Computed values

Crystal, Space group, System, Theory, Calculated Eg [eV], observed
rock-salt RbBr, Fm-3m, "(110) surface, 9.7 Å film", PBE0@PBE, 5.70, "bulk RbBr (rocksalt, Fm-3m): band gap = 7.4 eV"
3R-molybdenum ditelluride, -, -, HSE06@PBE, 1.12, "MoTe2 (P63/mmc): band gap = 1.04 eV (unstrained, layered flake in photodetector)"
beta-germanium nitride, "P6_3/m, no. 176", -, PBEsol, 1.81, -
ZrTi3O8, "C222, no. 21", -, HSE06, 3.67, -
Li5In4(10-10) surface, "P-3m1, no. 164", thickness t = 8.2 Å, LDA, 0.00, -
Sn2CGe(11-20) surface, "R3m, no. 160", thickness t = 3.9 Å, LDA, 0.52, -
Mo2S3Se, Cm, "sheet, 2 layers", GLLB-SC, 1.48, "Mo2S3Se (alloy, P63/mmc): optical gap = 1.79 eV (1 layer, photoluminescence)"
copper indium telluride (CuInTe2), "P3m1, no. 156", "(11-20) face, thickness t = 4.4 Å", HSE06, 1.91, "CuInTe2 (chalcopyrite, I-42d): band gap = 0.97 eV (single crystal, 1.1e+17 carriers per cm³, 300 K, n-type, annealed in In, optical absorption)"